Computed values

With vdW-DF-C09, we obtain for ordered CdPbS0.5SeTe0.5 in Amm2 a volume per atom of 31.8 Å3/atom.

Calculations on Hg3BiI3 in Pm (-4.5% uniaxial strain along [010]) with DFT-r2SCAN yield a volume per atom of 40.5 Å3/atom.

Calculations on ScInSe2O8 in P-3m1 with MACE-MPA-0 (machine-learned potential) yield a volume per atom of 17.9 Å3/atom.

Experiment gives unstrained PtTe2 (P-3m1) a volume of 24.43 Å³/atom (diffraction). Calculations on PtTe2 in P-3m1 (+1% biaxial strain in the (0001) plane) with DFT-r2SCAN yield a volume per atom of 26.0 Å3/atom.

Calculations on CoGe4Ni4Ru2 in P3m1 with PET-OMat-S (machine-learned potential) yield a volume per atom of 13.2 Å3/atom.

Calculations on MoPd4 in R-3m with WC yield a volume per atom of 14.7 Å3/atom.

With DFT-PBEsol, we obtain for ordered In0.25Al0.5Ga0.25Sb0.75As0.25 in Pm (+2% biaxial strain in the (001) plane) a volume per atom of 29.5 Å3/atom.

Calculations on In2Ir in Fddd with DFT-PBEsol yield a volume per atom of 19.6 Å3/atom.

With HSE06+D3, we obtain for CS2 in Cmce (at 4 GPa) a volume per atom of 20.5 Å3/atom.

With DFT-PBEsol, we obtain for Mo2IrPt5 in Amm2 (-2% biaxial strain in the (001) plane) a volume per atom of 14.6 Å3/atom.

With SG4, we obtain for Si4Zr5 in R-3m (+0.75% biaxial strain in the (0001) plane) a volume per atom of 19.7 Å3/atom.

In experiments on C22H10Cl4N2 (P-1) at ambient pressure, the volume is 12.57 Å³/atom (174 K, diffraction). With rVV10, we obtain for C22H10Cl4N2 in P-1 (at 2 GPa) a volume per atom of 10.9 Å3/atom.

Calculations on Ti5Mg3 in Cmmm with DFT-HSE06 yield a volume per atom of 18.4 Å3/atom.

With PET-OMat-S (machine-learned potential), we obtain for Al6AsN2P3 in Cm a volume per atom of 17.1 Å3/atom.

Calculations on MgCdNi4Ga2 in Cmmm with DFT-r2SCAN yield a volume per atom of 12.9 Å3/atom.

With HSE06+D3, we obtain for As2F2O6Zr in P-3m1 (-2.4% uniaxial strain along [0001]) a volume per atom of 15.2 Å3/atom.

Calculations on BaNbSb2O8 in P-3m1 with DFT-PBEsol yield a volume per atom of 17.9 Å3/atom.

With DFT-PBEsol, we obtain for Nb7Ni6 in R-3m a volume per atom of 14.0 Å3/atom.

Calculations on AuCu2In2NiTa2 in P-4m2 with DFT-PBEsol yield a volume per atom of 15.6 Å3/atom.

With SevenNet-0 (machine-learned potential), we obtain for AlAs2Ga2P in Imm2 (-2% biaxial strain in the (010) plane) a volume per atom of 22.1 Å3/atom.

Calculations on AlMo5W4 in P4/mmm with rMS-RPBEl yield a volume per atom of 15.6 Å3/atom.

Experimentally, Bi4Ti3O12 (Fmmm) at ambient pressure has a volume of 12.97 Å³/atom (diffraction). Calculations on Bi4Ti3O12 in I4/mmm (at 5 GPa) with PET-MAD-S 1.6 (machine-learned potential) yield a volume per atom of 12.1 Å3/atom.

With DFT-r2SCAN, we obtain for ordered Hf0.25Zr0.25Ti0.5O2 in Pm a volume per atom of 11.4 Å3/atom.

With DFT-PBEsol, we obtain for Mn5Sc4Y in P4/mmm a volume per atom of 17.0 Å3/atom.